Computed values

Q: What does r2SCAN+rVV10 give for hexagonal Bi5HfLa3 [P63/mcm]?
A: The atomic volume is 30 Å3/atom.
In experiments on it, the volume is 29.77 Å³/atom (293 K, diffraction).

Q: What does r2SCAN+U give for monoclinic Mo12In11SbO48 [C2/m] (remark: the magnetic order is undecided)?
A: The largest atom-resolved magnetic moment is 1.06 μB, the magnetization is 0.03 T and the magnetic energy difference ΔE = E_other − EFM (lowest-energy other order) is 0.0 meV per magnetic atom.

Q: What does SCAN give for Li3Sc(BO3)2 [P21/c]?
A: The theoretical minimum direct energy gap is 5.32 eV.

Q: What does r2SCAN meta-GGA give for the (110) surface of W3Fe3N [Fd-3m]?
A: The γ_surf is 2.8 J/m^2.

Task: estimate the DD-r2SCANH with spin-orbit coupling result for orthorhombic Cs5AsS4Cl2 [Amm2].
Answer: theoretical E_gap 5.0 eV

Q: What does HSE06 hybrid DFT give for tetragonal Ag2BaSiSe4 [I-42m]?
A: The theoretical E_gap is 1.2 eV.
As measured, it has a band gap of 1.83 eV (tetragonal).

Task: estimate the r2SCAN+U result for trigonal V2Mg2BaO8 [P-3].
Answer: shear modulus μ 22 GPa and Young's modulus (Y) 59 GPa

Task: estimate the r2SCAN+rVV10 result for the (110) surface of Ta5W4 [I4/mmm].
Answer: γ_surf 3.2 J/m^2